HfMo2TiN2 (space group Pm) by r²SCAN => mean distance from the Mo site to its 3 nearest neighbours 2.115 Å
Pd2AgZn (space group Fm-3m), at 8 GPa by r²SCAN (remark: without LO-TO splitting) => highest zone-center phonon 217 cm-1
Al2P2Se5S (space group Cm, #8) by PBEsol+D3 (remark: doubtful: it includes the strain energy of another functional's geometry) => energy of mixing from AlPSe3 and AlPS3 in the C2/m structure 29.28 meV/atom
Mo2GaC (space group R3m, #160) by LDA => computed band gap 0.00 eV [lab value: Mo2GaC (P63/mmc): band gap = 0 eV (a metal, no gap)]
TiSnPtSe6 (space group P312), at 6 GPa by optB88-vdW => volume 21.8 Å³/atom
SrCaSe6 (space group P-4, #81) by r²SCAN (remark: without LO-TO splitting) => highest zone-center phonon 254 cm-1
RuCu2 (space group P-3m1, #164) by HSE06 => computed band gap 0.00 eV
B20-type MnGe, under 10 GPa by PBEsol => density of states within about 0.2 eV of the Fermi level 0.760 states/eV per atom, spin polarisation near the Fermi level -33.04 %, largest spin moment on one atom 1.050 μB [lab value: MnGe (B20 cubic, P213) at ambient pressure: ordered moment = 1.83 μB (for Mn, 10 K, neutron powder diffraction)]
Na3LuO3 (space group Pm-3m, #221) by PBEsol => elastic constant C44 52.40 GPa, Poisson's ratio (Hill average) 0.226, longitudinal speed of sound in a polycrystal 5.911 km/s, transverse speed of sound in a polycrystal 3.518 km/s, elastic Debye temperature 484.1 K
YBi3O4Se2 (space group Amm2, #38), -1% equibiaxial strain in (001) by r2SCAN+rVV10 => computed band gap 1.92 eV
CsKBrI (space group R3m, #160), -1% uniaxial strain parallel to [0001] by MS2 => volume 46.5 Å³/atom
RbSiH2 (space group C2), +2% biaxial strain in the (100) plane, other dimensions held by PBEsol (remark: without LO-TO splitting) => highest zone-center phonon 1870 cm-1
LaZn3Al (space group I4mm) by PBEsol => computed band gap 0.00 eV
RbKCu2Se2 (space group P-3m1, #164) by PET-OMat-S+D3(BJ) (machine-learned potential) => formation energy -0.64 eV/atom
TaPtNi2 (space group I4/mmm, #139) by HSE06 => formation energy -0.50 eV/atom
Ag2HgSnSTe3 (space group Cm), at 8 GPa by PBEsol => volume 24.1 Å³/atom
CaLaPdZn (space group F-43m, #216) by PBEsol => resistivity at 300 K 30.9 μΩ cm
SnI2 (space group P3m1) by DD-r2SCANH => computed band gap 2.72 eV [lab value: SnI2 (C2/m): optical gap = 2.57 eV (the direct exciton band, at 13 K, by polarised reflectivity, on a single crystal)]
Zr6Zn2P (space group P-62m, #189) by HSE06 => formation energy -0.52 eV/atom
Lu2N (space group P-3m1) by WC => density of states within about 0.2 eV of the Fermi level 0.922 states/eV per atom, mean Fermi velocity 2.807 10⁵ m/s
zinc blende MgTe, -3.6% uniaxial strain parallel to [001] by LDA => energy relative to the unstrained cell 2.475 meV/atom, uniaxial stress, positive in tension -0.631 GPa
Cd2GeSe4 (space group I-42m), +0.8% biaxial strain in the (001) plane by PBEsol => energy relative to the unstrained cell 0.274 meV/atom, mean in-plane stress, positive in tension 0.199 GPa
Ga3Al4P6Sb (space group R3m, #160) by PBEsol => density of states within about 0.4 eV of the Fermi level 0.067 states/eV per atom, shear modulus (Hill average) 41.40 GPa, Young's modulus (Hill average) 105.7 GPa, elastic constant C11 139.4 GPa, elastic constant C12 50.67 GPa, elastic constant C13 43.28 GPa
MgSn2Zn2O5 (space group R3m, #160) by r²SCAN => formation energy -1.50 eV/atom